MnFePt₂ [P2/m], on the lattice of MnFeCo2 by DFT-PBEsol → net magnetic moment 1.26 μB/atom
FeTaSe₄ [P6̄m2] by DFT (LDA) → net magnetic moment 0.24 μB/atom
Fe₆CoNi [Amm2], +1% biaxial strain in the (001) plane by DFT-PBEsol → net magnetic moment 2.16 μB/atom
Pb₂CuB₂O₆ [R3̄m], at 12 GPa by DFT-r2SCAN → net magnetic moment 0.09 μB/atom
CoFe [C2/m] by PW91 → net magnetic moment 2.13 μB/atom; vs lab value: CoFe (phase not stated): saturation moment per atom 2.4 μB (293 K)
Ca2LaFeO6 [R-3] by PW91+U → net magnetic moment 0.30 μB/atom
Mo₄CoNi [R3̄m], at 3 GPa by DFT-PBE (remark: doubtful) → net magnetic moment 0.00 μB/atom
full-Heusler MnRh₂Ti by LAK → net magnetic moment 1.23 μB/atom
fcc nickel by DFT-r2SCAN → net magnetic moment 0.72 μB/atom; vs lab value: saturation moment per atom 0.616 μB
CoNi₂RhAl₄ [Fmm2] by DFT (LDA) → net magnetic moment 0.01 μB/atom
NiAlF₅ [C2/m], +1.6% biaxial strain in the (001) plane by DFT-r2SCAN → net magnetic moment 0.00 μB/atom
VMoN2 [P4/mmm] by RPBE → net magnetic moment 0.16 μB/atom
NaLaVO₄ [I4mm], +3.6% shear strain between [001] and [100] by DFT-PBE → net magnetic moment 0.11 μB/atom
CoNiO₂ [R3̄m], -3.6% biaxial strain in the (0001) plane by revPBE → net magnetic moment 0.25 μB/atom
MoCo₉ [P6̄m2] by DFT-PBEsol → net magnetic moment 1.33 μB/atom
Nd2Li3Ag [R-3m], +3% uniaxial strain along [0001] by DFT-r2SCAN → net magnetic moment 1.58 μB/atom
CoNi₄Pd₅ [P6̄m2], on the lattice of CoNi4Cu5 by DFT-r2SCAN → net magnetic moment 0.62 μB/atom
T-phase bismuth iron oxide by WC (remark: not the ground state) → net magnetic moment 0.93 μB/atom; vs lab value: BiFeO3 (perovskite): saturation moment per atom 0.01 μB (in a saturating field, 5 K, weak ferromagnetism of canted antiferromagnet, epitaxial film, SQUID magnetometry)
FeCoB [Ima2], -1.5% biaxial strain in the (001) plane by DFT (LDA) → net magnetic moment 0.88 μB/atom
cobalt ferrite [Fd3̄m], +1.5% biaxial strain in the (001) plane, other dimensions held by LAK → net magnetic moment 1.86 μB/atom; vs lab value: unstrained CoFe2O4 (inverse spinel, Fd-3m): saturation moment per atom 0.529 μB (extrapolated to 0 K)
CoFeTiO₅ [Cm] by DFT-HSE06 (remark: doubtful: the run may have ended in a false, metastable or unconverged electronic or spin state) → net magnetic moment 0.00 μB/atom
VAlO₃ [R3̄], -4.5% biaxial strain in the (0001) plane, other dimensions held by DFT-PBE → net magnetic moment 0.20 μB/atom
MnNbAs2 [P-3m1], +1% biaxial strain in the (0001) plane by DFT-r2SCAN → net magnetic moment 0.83 μB/atom
Na₂CrFeF₆ [C2/m], -2% biaxial strain in the (001) plane by DFT-r2SCAN → net magnetic moment 0.77 μB/atom
MnFeAs [P6̄2m] by AM05 → net magnetic moment 1.48 μB/atom
CrCoAs [P4/nmm], +4.5% biaxial strain in the (001) plane, other dimensions held by DFT-PBEsol → net magnetic moment 0.77 μB/atom
Mn3AlC [Pm-3m], spins ferromagnetic by WC → net magnetic moment 0.82 μB/atom; vs lab value: Mn3AlC (Pm-3m): saturation moment per atom 0.756 μB
NiMn [P4/mmm], on the lattice of PtMn by DFT-PBE → net magnetic moment 0.00 μB/atom
Fe₅B₂Sn [I4/mcm] by DFT-PBEsol → net magnetic moment 1.09 μB/atom
Li₂MnFeO₄ [I4̄m2], +2% uniaxial strain along [110] by DFT-PBE → net magnetic moment 1.02 μB/atom
ordered MnSe₀.₇₅Te₀.₂₅ [Pmm2] by DFT-r2SCAN → net magnetic moment 0.00 μB/atom
MnNiO2 [P2/m] by LAK → net magnetic moment 0.00 μB/atom